Simulation summary

When ordered Mg<sub>0.25</sub>Zn<sub>0.75</sub>Te (P-43m) ((110) plane strained biaxially by +1.5%) is calculated with TASK, the calculated band gap E<sub>g</sub> is 2.53 eV. Experimentally, unstrained Mg0.25Zn0.75Te (alloy, F-43m) has a band gap of 2.4 eV (UV-vis-NIR transmittance).
We ran HSE06 on Ag<sub>2</sub>HgGeS<sub>2</sub>Te<sub>2</sub> (Fmm2) (remark: doubtful) and found that its calculated band gap E<sub>g</sub> is 0.48 eV.
We ran PET-OMAD-S (machine-learned potential) on HgCd<sub>3</sub>S<sub>3</sub>Se (R3m) and found that its bulk elastic modulus is 57 GPa.
When tantalum ditelluride (TaTe<sub>2</sub>) (R3m) is calculated with r²SCAN+rVV10 (remark: without LO-TO splitting), the highest-frequency Γ mode without LO–TO splitting is 199 cm⁻¹.